Simulation summary

Compound & Space group & Method & V/N [Å³ per atom] & expt. \\
\hline
In2N & P3m1 & r2SCAN meta-GGA & 19.5 & - \\
tetragonal La$_3$BaAs$_3$S & P4/mmm & r2SCAN meta-GGA & 30.5 & - \\
tetragonal Sc$_2$Fe$_2$Sr$_3$As$_2$O$_5$ & I4/mmm & r2SCAN meta-GGA & 16.1 & - \\
monoclinic WZrO$_4$ & C2/c & r2SCAN meta-GGA & 11.0 & - \\
rhombohedral IrAuO$_4$ & R$\bar{3}$m & r2SCAN+rVV10 & 12.9 & - \\
rhombohedral MoBa$_2$N$_2$ & R$\bar{3}$ & r2SCAN meta-GGA & 30.3 & - \\
monoclinic VCd$_2$Cs$_3$S$_6$ & C2/c & r2SCAN meta-GGA & 33.5 & - \\
rhombohedral La$_2$SI$_2$ & R$\bar{3}$m & rev-vdW-DF2 & 33.7 & - \\
B2 ReTi & - & r2SCAN meta-GGA & 14.9 & volume 15.16 Å³/atom (diffraction) \\
orthorhombic CdHg$_2$F$_6$ & Cmce & r2SCAN meta-GGA & 13.6 & - \\
orthorhombic In$_2$YN$_3$ & Pnma & r2SCAN meta-GGA & 16.1 & - \\
tetragonal SnFeNiMgSe$_4$ & P4mm & r2SCAN+rVV10 & 21.5 & - \\
tetragonal Al$_8$Pd$_2$NiCoFe$_4$ & P4/mmm & r2SCAN+rVV10 & 12.5 & - \\
monoclinic TaTi$_2$Cu$_3$O$_8$ & P2/m & r2SCAN meta-GGA & 12.8 & - \\
orthorhombic MnMo$_2$B$_4$ & Immm & r2SCAN meta-GGA & 9.4 & - \\
monoclinic CrAlScFeTe$_6$ & P2$_1$ & r2SCAN+rVV10 & 30.0 & - \\